DFT results

Compound	Symmetry	Case	Functional	Remark	Result	experiment
Li6CoCl8	Fm-3m	-	PBEsol	doubtful	density of states within about 0.4 eV of the Fermi level 0.261 states/eV per atom; spin polarisation near the Fermi level -95.31 %	-
chalcopyrite AGSe	I-42d	-	PBEsol	-	volume 25 Å³/atom	volume = 24.42 Å³/atom (diffraction)
ordered Ta0.2Nb0.8N	Amm2	+1.6% biaxial strain in the (001) plane	r2SCAN	-	density of states within about 0.2 eV of the Fermi level 0.055 states/eV per atom; energy relative to the unstrained cell 12.53 meV/atom; mean in-plane stress, positive in tension 11.47 GPa	-
ScHg2SbO6	Fm-3m	-	r2SCAN	doubtful	density of states within about 0.2 eV of the Fermi level 0.150 states/eV per atom	-